Calculated properties

YBO<sub>2</sub>Se (100) (Cmc2<sub>1</sub>), 8.4 Å slab
functional: TASK
calculated smallest direct gap: 3.901 eV

Li4SeO5 (C2/c), (001) surface, 11.6 Å film
functional: DFT-HSE06
calculated smallest direct gap: 5.052 eV

YMoN3 (C2/c)
functional: HISS+SOC
calculated smallest direct gap: 3.639 eV

Bi<sub>5</sub>SbS<sub>3</sub>Te<sub>6</sub> (Cm), 2D slab, thickness 1 layer
functional: DFT (LDA)
calculated smallest direct gap: 0.980 eV

silver tetrachloroaurate (C2/c)
functional: rVV10
calculated smallest direct gap: 0.420 eV

Ga<sub>4</sub>P<sub>3</sub>Sb (010) (Cm), 4.0 Å slab
functional: HISS+SOC
calculated smallest direct gap: 2.784 eV

Sr<sub>4</sub>HgPb<sub>2</sub> (R-3m)
functional: DFT-HSE06
calculated smallest direct gap: 0.505 eV
hole mass (harmonic mean over directions): 0.159 m_e

Ge2Sb4STe7 (Pm), sheet, 1 layer
functional: MS1
calculated smallest direct gap: 0.717 eV

BaMgBiF (100) (P4/nmm), 13.9 Å slab
functional: HISS+SOC
calculated smallest direct gap: 1.227 eV
observed: bulk BaMgBiF (LaOAgS-type (1111) tetragonal, P4/nmm): band gap = 0.9 eV (powder, diffuse reflectance)

Y4N2Te3 (C2/m)
functional: HSEsol
calculated smallest direct gap: 1.823 eV

Ba<sub>2</sub>SnTe<sub>3</sub> (001) (C2/c), 4.5 Å slab
functional: HISS
calculated smallest direct gap: 1.492 eV

SrPtTeO<sub>6</sub> (11-20) (P312), 7.9 Å slab
functional: HISS
calculated smallest direct gap: 2.852 eV